First-principles data

hexagonal RbNiCl3 [No. 194], (0001)-plane biaxial strain: -1% / HSE06 hybrid DFT / maximum local spin moment 1.623 μB [measured: unstrained RbNiCl3 (P63/mmc): ordered moment = 1.2 μB (for Ni, neutron diffraction)]
tetragonal BaAl2ZrO6 [No. 121] / DFT (PBEsol) / volume 10.7 Å³/atom
trigonal ZrSnO4 [No. 164], (0001)-plane biaxial strain: -0.75% / PBE+D3(BJ) / lattice strain perpendicular to the (0001) planes 0.498 %
cubic BaSrTiSnO6 [No. 216], -4.5% equibiaxial strain in (001), other strain components zero / PET-MAD-S 1.6 (machine-learned potential) / strain energy E_s 77.92 meV atom⁻¹ / direction-averaged in-plane stress σ_ip (positive for tension) -24.12 GPa
NaFeO2 [C2/m] / DFT (PBEsol) / volume 10.4 Å³/atom [measured: NaFeO2 (Pna21): volume = 13.60 Å³/atom (diffraction)]
hexagonal Ag2V3S6Te [No. 189], uniaxial strain ε = -1.2% along [1-100] / DFT (PBEsol) / D(E) averaged from about 0.4 eV below to about 0.4 eV above E_F 0.425 states/eV per atom / strain energy E_s 1.199 meV atom⁻¹ / σ_uniaxial (tensile > 0) -1.904 GPa
Ti6NbN7 [R-3m], at 3 GPa / PET-OMat-S (machine-learned potential) / volume 9.7 Å³/atom
orthorhombic WMoN2 [No. 25] / DFT-LDA (remark: doubtful: it includes the strain energy of another functional's geometry) / E_f -0.65 eV atom⁻¹
rhombohedral BVC2 [No. 160] / MACE-MPA-0 (machine-learned potential) (remark: without LO-TO splitting) / highest-frequency Γ mode without LO–TO splitting 623 cm^-1
rock-salt LaP [Fm-3m] / r2SCAN+rVV10 / volume 27.7 Å³/atom [measured: volume = 27.18 Å³/atom (diffraction)]
B1 MgSe / DFT (PBEsol) / volume 20.2 Å³/atom
cubic CaMgPt6O8 [No. 200] / DFT (PBE) / D(E) averaged from about 0.4 eV below to about 0.4 eV above E_F 0.211 states/eV per atom
orthorhombic RuCuGa4 [No. 47], +1.5% equibiaxial strain in (001), other strain components zero / DFT-LDA / average nearest-neighbor distance 2.533 Å / shortest Cu nearest-neighbour distance 2.535 Å / first-shell Cu bond distance (max.) 2.566 Å
InGa3Al2As6 [P3m1] / r2SCAN meta-GGA / E_f -0.48 eV atom⁻¹
orthorhombic CsCuO2 [No. 63], (001)-plane biaxial strain: -0.75% / PET-MAD-S 1.6 (machine-learned potential) / volume 21.5 Å³/atom [measured: unstrained CsCuO2 (Cmcm): volume = 21.59 Å³/atom (diffraction)]
orthorhombic MnFe2Ni9 [No. 65], (001)-plane biaxial strain: +0.8% / DFT (PBEsol) / D(E) averaged from about 0.4 eV below to about 0.4 eV above E_F 0.829 states/eV per atom / spin polarization ratio near the Fermi energy -34.96 % / maximum local spin moment 3.243 μB / strain energy E_s 1.104 meV atom⁻¹ / direction-averaged in-plane stress σ_ip (positive for tension) 2.114 GPa
tetragonal NiCu2Zn [No. 123], uniaxial strain ε = +3% along [001] / PET-OMAD-S (machine-learned potential) (remark: without LO-TO splitting) / highest-frequency Γ mode without LO–TO splitting 259 cm^-1
trigonal GeSi7C8 [No. 156] / revPBE / calculated direct band gap 3.301 eV
Al4P3As [Amm2], +2.4% uniaxial strain along [010], other dimensions held / rSCAN / directionally averaged hole effective mass (harmonic mean) 0.335 m₀ / strain energy E_s 5.953 meV atom⁻¹ / σ_uniaxial (tensile > 0) 3.717 GPa
Cs2AgYI6 [P4/mmm] / PET-OMAD-S (machine-learned potential) / elastic constant C44 3.28 GPa / VRH Poisson's ratio 0.308 / polycrystalline longitudinal sound velocity 2.238 km s⁻¹ / isotropic aggregate V_S 1.179 km s⁻¹ / Debye temperature from elastic wave velocities 112.0 K
L12 YPt3 [No. 221] / DFT (PBEsol) / elastic constant C44 106.7 GPa / VRH Poisson's ratio 0.309 / polycrystalline longitudinal sound velocity 4.326 km s⁻¹ / isotropic aggregate V_S 2.276 km s⁻¹ / Debye temperature from elastic wave velocities 296.1 K
orthorhombic SnGe3O8 [No. 71], uniaxial strain ε = +1.2% along [010] / HSE06@PBE / calculated energy gap 2.93 eV
orthorhombic Tl2TaNbS5O [No. 47], under 2 GPa pressure / DFT (PBE) (remark: doubtful) / DOS at E_F 0.212 states/eV per atom
monoclinic Tl4Ga4SSe7 [No. 6], +3% equibiaxial strain in (001), other strain components zero / r2SCAN+rVV10 / strain energy E_s 13.49 meV atom⁻¹ / direction-averaged in-plane stress σ_ip (positive for tension) 2.504 GPa